Crystal	Space group	Case	Functional	Remark	Result	experiment
Cs₉Ni₈O₁₇	Imm2	-	r2SCAN+U	-	V/N 22.4 A^3/atom	-
Li₃In₂AlSn₃	P3m1	-	HSE06 hybrid DFT	-	computed direct band gap 0.40 eV	-
CdInCl₃	Pm3̄m	-	r2SCAN+rVV10	-	magnetic moment 0.00 Bohr magnetons per atom	-
FeTiO₃	P4₂/nmc	-	r2SCAN+U	-	density ρ 4.92 g cm⁻³; energy relative to the most stable decomposition products 86 meV atom⁻¹	FeTiO3 (ilmenite, R-3): density = 4.75 g/cm³ (specific gravity of mineral)
FeOsO4	P21212	-	r2SCAN+U	-	V/N 10.5 A^3/atom	-
Bi₂ScTe₃Cl₃	R3̄	-	r2SCAN+rVV10	-	computed direct band gap 1.57 eV	-
NaBi₃O₄Cl₂	Amm2	-	r2SCAN meta-GGA	-	density ρ 7.03 g cm⁻³; energy relative to the most stable decomposition products -20 meV atom⁻¹; atomisation energy per atom 3.71 eV/atom	-
NaMnFeF₇	C2/c	-	r2SCAN+U	-	density ρ 3.06 g cm⁻³	-
MgZrF₆	Fm3̄m	-	the RPA on the volume (on PBEsol's orbitals)	-	V_0 (RPA) 15.93 A^3/atom	-
K₄SeS₂	R3̄m	-	G0W0 with the Bethe-Salpeter equation (from r2SCAN)	-	computed E_g^opt (G0W0+BSE) 2.62 eV; lowest zero-momentum exciton energy E_X (G0W0/BSE) 2.62 eV; computed E_b of the optical-gap exciton 0.94 eV	-
PbCuVO₄(OH)	Pnma	-	r2SCAN meta-GGA	-	density ρ 6.23 g cm⁻³; energy relative to the most stable decomposition products -19 meV atom⁻¹; atomisation energy per atom 4.81 eV/atom	density = 5.9 g/cm³ (mottramite)
Th₂HgP₂	P4/nmm	-	r2SCAN meta-GGA	-	E_form -1.29 eV/atom	-
Na5AuSb2	P63/mmc	-	r2SCAN meta-GGA	-	E_form -0.55 eV/atom	-
TiFe3N	P4/mmm	-	DFT (PBE)	-	maximum local magnetic moment 2.57 μB; magnetisation μ_0M 1.44 T; magnitude of the spin polarization at the Fermi level 32 %; energetic preference for ferromagnetism over the lowest-lying alternative ordering 67 meV per magnetic atom	-
ScMo2Al4	I4/mmm	-	r2SCAN meta-GGA	-	V/N 16.5 A^3/atom	-
Mg₅Ir₂Pt	R3̄m	-	r2SCAN meta-GGA	-	E_form -0.46 eV/atom	-
NaLuS₂	R3̄m	-	r2SCAN meta-GGA	-	modulus of elasticity in shear 36.6 GPa; Young's modulus of elasticity 89 GPa	-
Yb₃BiN	Pm3̄m	-	r2SCAN meta-GGA	-	modulus of elasticity in shear 50.3 GPa; Young's modulus of elasticity 121 GPa	-
KAg₂VS₄	Pma2	-	HSE06 hybrid DFT	-	computed energy gap 1.47 eV	-
ScCu₄Be	P6₃mc	-	r2SCAN meta-GGA	-	bulk modulus B_0 134 GPa	-
ArThSn₂O₄	P4/mmm	-	r2SCAN+rVV10	-	density ρ 5.73 g cm⁻³; atomisation energy per atom 5.32 eV/atom	-
SrYCuH₆	I4mm	-	r2SCANh	-	computed energy gap 0.46 eV	-
NiMnS₂	R3m	-	r2SCAN+rVV10	-	V/N 17.0 A^3/atom	-
Os₄Ir	R3m	-	r2SCAN meta-GGA	-	bulk modulus B_0 420 GPa	Ir0.2Os0.8 (alloy, P63/mmc): bulk modulus = 420 GPa (synchrotron powder XRD in a diamond anvil cell)
Li₂B₂S₅	Fmm2	-	r2SCAN meta-GGA	-	V/N 20.3 A^3/atom	Li2B2S5 (Cmcm): volume = 19.45 Å³/atom (diffraction)
TaZnAl	Cmcm	-	r2SCAN meta-GGA	-	magnetic moment 0.00 Bohr magnetons per atom	-
Bi2Si2O7	P-1	gap: HSE06, wavelength: 589, thickness: 500	r2SCAN with independent particles and HSE06's gap	-	spread in the absorption edge across light polarizations 0.34 eV; α at λ = 589 nm 0.00 per μm; independent-particle electronic dielectric constant 3.85; Abbe number 33.1	-
NaCr2O4	C2/m	-	DFT (PBE)	-	V/N 11.7 A^3/atom	-
V₄IrGaC₂	P6̄m2	-	r2SCAN meta-GGA	-	E_form -0.61 eV/atom	-
TiVF₆	P3̄1c	-	DFT (PBE)	-	V/N 13.0 A^3/atom	-
YbBe2	Fd-3m	-	r2SCAN meta-GGA	-	magnetic moment 0.00 Bohr magnetons per atom	-
orthorhombic PrNiO₃	-	-	r2SCAN meta-GGA	4f moments left out	magnetic moment 0.20 Bohr magnetons per atom	-